ZnSnSbP (#24) by r²SCAN => volume 27 Å³ per atom
Pd5Bi2 (C2/m) by r²SCAN => volume 18 Å³ per atom
NaIrO₂ (#166) by r²SCAN => volume 11 Å³ per atom
Sr₈Cu₄Mn₆O₁₅S₄ (#12) by r2SCAN+rVV10 => volume 14 Å³ per atom
MnB₄ (#58) by r²SCAN => volume 7 Å³ per atom; vs experiment: MnB4 (C2/m): volume 7.33 Å³/atom (diffraction)
tetragonal Zr₂Cu by r²SCAN => volume 19 Å³ per atom; vs experiment: volume 19.33 Å³/atom (diffraction)
LiPdAl2 (Fm-3m) by r²SCAN => volume 14 Å³ per atom; vs experiment: volume 13.81 Å³/atom (diffraction)
CaH (#129) by r2SCAN+rVV10 => volume 21 Å³ per atom
beta-NaGaO₂ by r2SCAN+rVV10 => volume 13 Å³ per atom; vs experiment: volume 13.12 Å³/atom (diffraction)
cubic CdSe (#216), spin-paired calculation by r²SCAN => volume 29 Å³ per atom; vs experiment: CdSe (P63mc): volume 28.05 Å³/atom (diffraction)
CaZrAu2Ga2 (P-6m2) by r²SCAN => volume 20 Å³ per atom
Li5Sn2 (R-3m) by r²SCAN => volume 18 Å³ per atom; vs experiment: volume 18.37 Å³/atom (diffraction)
Sr₆ScGa(BO₃)₆ (#148) by r²SCAN => volume 12 Å³ per atom
Ho₂MgTe₄ (#227) by r2SCAN+rVV10 => volume 34 Å³ per atom
Rh2PtSn4 (C2/m) by r²SCAN => volume 20 Å³ per atom
CaCu5-type LaCu5 (P6/mmm) by r²SCAN => volume 16 Å³ per atom
PtSiSb (#61) by r2SCAN+rVV10 => volume 19 Å³ per atom; vs experiment: volume 18.99 Å³/atom (diffraction)
Bi4As3S (Pm) by r2SCAN+rVV10 => volume 27 Å³ per atom
hexagonal WSi2 (P6222) by r2SCAN+rVV10 => volume 13 Å³ per atom; vs experiment: WSi2 (I4/mmm): volume 13.48 Å³/atom (diffraction)
V₂ZnC MAX phase by r²SCAN => volume 12 Å³ per atom
Ba2SmNbO6 (Fm-3m) by r²SCAN => volume 16 Å³ per atom
BaSrZnWO₆ (#216) by r2SCAN+rVV10 => volume 13 Å³ per atom
Lu₂UO₆ (#71) by r²SCAN => volume 12 Å³ per atom
cubic spinel ZnGa₂O₄ by r2SCAN+rVV10 => volume 10 Å³ per atom
Hg₁₂Cd₁₁BeO₂₄ (#12) by r2SCANh => volume 15 Å³ per atom
CaCu2O3 (Pmmn) by r2SCAN+rVV10 => volume 12 Å³ per atom
TmIrO₄ (#13) by r²SCAN => volume 12 Å³ per atom
fairfieldite (Ca₂Mn(PO₄)₂·2H₂O) by r2SCAN+U+rVV10 => volume 10 Å³ per atom
Zn₄CoFe₄Rh₃O₁₆ (#12) by HSE => volume 11 Å³ per atom
KAu₆In₄ (#174) by r2SCAN+rVV10 => volume 22 Å³ per atom
Ag₂₄CrSb₇O₃₂ (#1) by r²SCAN => volume 14 Å³ per atom
Mn₅Co₆Ga (#65) by r²SCAN => volume 11 Å³ per atom